DFT-PBE run on ReFe3(0001) (P63/mmc), 10.0-Å-thick slab (remark: doubtful) finished: density of states N(E) averaged over approximately EF ± 0.2 eV = 1.320 states/eV per atom
DFT-PBEsol run on rhombohedral Bi (R-3m), (11-20) surface, 13.7 Å film (remark: doubtful: it includes the strain energy of another functional's geometry) finished: surface energy γ = 0.5 J m-2; vs measured: Bi (phase not stated): mean surface energy = 0.55 J/m² (523 K, approximate value)
DFT-PBE run on ordered Ga0.6Al0.4Sb(100) (I-4m2), 4.4-Å-thick slab finished: nearest-neighbor distance averaged over all atoms = 2.645 angstrom, geometric slab thickness excluding atomic radii = 2.853 angstrom, minimum atomic pair distance r_min = 2.641 angstrom
DFT-PBEsol run on HfSnO4(010) (P21/m), 3.5-Å-thick slab finished: E_vac − E_CBM = 5.1 eV
HSE06+D3(BJ) run on BaAgAs(11-20) (P63/mmc), 6.8-Å-thick slab finished: theoretical lowest direct band-gap energy E_dir = 0.516 eV
DFT-r2SCAN run on half-Heusler TiPtSn (F-43m) finished: cell parameter a = 6.193 angstrom; vs measured: a = 6.16 Å (diffraction)
HSEsol run on HfPtSSe3 (Pm), 2D form, layer count 1 finished: theoretical lowest direct band-gap energy E_dir = 1.539 eV
WC run on Mg2AgAu (P4/mmm) (remark: doubtful: it includes the strain energy of another functional's geometry) finished: energy relative to the composition-weighted average of MgAu and MgAg in their Pm-3m forms = -6.038 meV/atom
DFT-PBEsol run on SnSTe(001) (F-43m), 11.3-Å-thick slab finished: work function φ = 5.0 eV
WC run on ordered NiGe0.5Si0.5(100) (Pmn21), 10.2-Å-thick slab finished: density of states N(E) averaged over approximately EF ± 0.2 eV = 0.390 states/eV per atom
PET-OMat-S (machine-learned potential) run on NiSb2 (Pnnm), (100) surface, 10.4 Å film finished: surface energy γ = 1.0 J m-2
DFT-PBEsol run on hcp yttrium(11-20) (P63/mmc), 3.6-Å-thick slab finished: theoretical band-gap energy = 0.0 eV; vs measured: bulk Y (α, P63/mmc): band gap = 0 eV (a metal, no gap)
DFT-PBEsol run on Ti2NbCN2 (Imm2) finished: density of states N(E) averaged over approximately EF ± 0.4 eV = 0.370 states/eV per atom
DFT-PBEsol run on Cs4Au7Sn2 (R-3m), Au-site In (InAu) (6-fold site), 1 out of 14 finished: cell parameter a = 6.907 angstrom, length of lattice vector c = 29.35 angstrom, ⟨dNN⟩ (dopant site, 6-fold coordination) = 2.814 angstrom, change in average atomic volume = 1.737 %
PBEsol+D3 run on ordered Mg0.5Zn0.5Se (R3m) finished: volume = 24 Å³/atom
DFT (LDA) run on beta-germanium nitride(0001), 4.6-Å-thick slab finished: surface energy γ = 2.5 J m-2
DFT-PBEsol run on fcc zinc(001), 5.8-Å-thick slab (remark: doubtful: the k-mesh, or the interpolation on it, may be too coarse) finished: density of states N(E) averaged over approximately EF ± 0.2 eV = 0.389 states/eV per atom
PET-OMat-S (machine-learned potential) run on CdHgZnTe3 (Imm2) (remark: without LO-TO splitting) finished: highest phonon wavenumber at q = 0 (without LO–TO splitting) = 164 cm-1
DFT-r2SCAN run on Ni3Sn3Bi (Cm), (010) surface, 10.2 Å film finished: work function φ = 4.5 eV
PBE+D3 run on ordered AlAs0.5Sb0.5 (R3m) finished: hole conductivity effective mass (directional harmonic mean) = 0.176 m₀
r2SCAN+rVV10 run on Ga3SeS2 (C2/m), 2D form, 3 monolayers finished: IP = 5.8 eV
DFT-HSE06 run on ordered AlTe0.5Se0.5 (R3m), 2D form, 2 monolayers finished: IP = 5.8 eV
DFT (LDA) run on fluorite-type cobalt disilicide (Fm-3m) (remark: doubtful: it includes the strain energy of another functional's geometry) finished: ΔEf = -0.5 eV per atom; vs measured: formation enthalpy = -23.6 kcal/mol (CaF2 type, 298 K)
DFT-PBE run on Ti2PdZn (P4/mmm), +2% biaxial strain in the (001) plane finished: density of states N(E) averaged over approximately EF ± 0.4 eV = 1.124 states/eV per atom